Calculated properties

formula, symmetry, case, method, remark, result, experiment
CoPdGe, "P4/nmm, No. 129", "(100)-oriented surface, 3.6 Å thick layer", PBEsol, -, DOS within ~0.2 eV of EF 1.038 states/eV per atom; spin polarization P close to the Fermi level -56.97 %; highest spin magnetic moment among all atomic sites 1.406 μ_B, -
MoSeS (molybdenum sulfide selenide), "C2/m, No. 12", -, GFN1-xTB (tight binding), doubtful: it relaxed to a cell whose proportions differ from the given one's by over 8%, calculated largest energy gap near the Fermi level 1.082 eV; calculated gap between the highest occupied and lowest unoccupied levels 1.082 eV, "MoSeS (P3m1): band gap = 1.96 eV (film, 1 layer, 13 K, scanning tunnelling spectroscopy)"
Cu, Fm-3m, "(110) surface, 3.8 Å film", PBEsol, -, mean nearest-neighbour distance 2.436 Å; separation of the film's two opposite outermost atomic planes 2.404 Å; separation of the closest pair of atoms 2.404 Å, -
SiGeO4, "P1, No. 1", "neutral missing Si atom (site 2 of 2), 24-atom supercell", PBEsol, -, average outward movement of the atoms coordinating the defect site -0.251 Å; maximum host-atom displacement 0.382 Å, -
TaN (tantalum nitride), -, "(11-20)-oriented film, ~7 Å thick", PBE, -, vacuum work function 4.0 eV, -
HfZr2CN2, Imm2, -, PBEsol, -, mean atomic volume 12 Å3/atom, -
fcc titanium, -, "(001)-oriented surface, 6.2 Å thick layer", PW91, -, DOS within ~0.2 eV of EF 2.321 states/eV per atom, -
thenardite-type silver sulphate, -, "(001)-oriented surface, 15.3 Å thick layer", HSE06@PBE, -, calculated bandgap energy 2.9 eV, "Ag2SO4 (Fddd): optical gap = 3.86 eV (at room temperature, by diffuse reflectance, on a polycrystalline sample)"
TiSiC2, "P6_3mc, No. 186", "neutral C-on-Si antisite, 32 atoms per supercell, pure elements as reference", LDA, doubtful: it includes the strain energy of another functional's geometry, ΔEf 4.8 eV, -
Ga4As3Sb, "Cm, No. 8", "(010)-oriented surface, 4.1 Å thick layer", vdW-DF-cx, -, calculated bandgap energy 1.7 eV, "GaAs0.75Sb0.25 (alloy, F-43m): band gap = 1.08 eV (film, 300 K, photoemission)"
Ga5P2As3, "Imm2, No. 44", -, PBE, -, hole effective mass mh* harmonically averaged over directions 0.139 m₀, -
body-centered cubic niobium, -, "(110)-oriented surface, 9.2 Å thick layer", optB86b-vdW, -, DOS within ~0.2 eV of EF 1.301 states/eV per atom, -
chalcopyrite zinc germanium arsenide, -, -, PBE, -, a 5.751 Å; lattice parameter c 11.36 Å; mass per unit volume 5.087 g/cm³; mean nearest-neighbour distance 2.480 Å; mean interatomic distance between germanium and its 4 nearest neighbouring atoms 2.481 Å, "a = 5.672, c = 11.153 Å (chalcopyrite, 298 K), density = 5.325 g/cm³ (chalcopyrite, 298 K, X-ray)"
In5GaP6, "P31m, No. 157", -, HSE06@PBE, -, calculated lowest direct band-gap energy E_dir 1.291 eV, -
Zr2S2SeTe, "Pm, No. 6", "isolated sheet, 1 layer thick", LDA, -, vacuum work function 5.2 eV, -
Mn3Ni3AsP2, P-6, -, MACE-MPA-0 (machine-learned potential), -, Voigt–Reuss–Hill shear modulus 72.45 GPa; Young's modulus E in the Hill approximation 180.9 GPa; C11 223.9 GPa; C12 55.26 GPa; C13 85.94 GPa; C33 176.7 GPa, -
In3Ga2As5, "Cm, No. 8", -, PBEsol, doubtful: it relaxed to a cell whose proportions differ from the given one's by over 8%, mean atomic volume 26 Å3/atom, -
PtSeTe, "P3m1, No. 156", "(11-20)-oriented surface, 3.9 Å thick layer", PBEsol, -, electron affinity χ 4.1 eV, -
Li2O (lithium oxide), "Fm-3m, No. 225", "(111)-oriented surface, 10.7 Å thick layer", PBE, -, ionization potential (IP) 3.9 eV, -
ZrS2 (zirconium disulfide), "P2_1/c, No. 14", "(010)-oriented surface, 9.5 Å thick layer", PBE0@PBE, -, electron affinity χ 2.5 eV, -
GaAlB2N4, P3m1, "(11-20) surface, 7.2 Å film", PBE, -, electron affinity χ 3.0 eV, -
Ba4Pd8P3NSb4, I4mm, -, PBE, doubtful, DOS within ~0.4 eV of EF 0.432 states/eV per atom, -
YAlN2, R-3m, "(11-20) surface, 4.8 Å film", HSE06, -, calculated lowest direct band-gap energy E_dir 1.331 eV, -
CrSiTe3, R-3, "Bi substituting for Si, 1 in 6", HSE06, "doubtful: the moment doesn't fit the electron count, so bands are partly filled on this k-mesh", calculated gap between the highest occupied and lowest unoccupied levels 0.000 eV; net spin magnetization integrated over the cell 17.5 μ_B; highest spin magnetic moment among all atomic sites 3.422 μ_B, -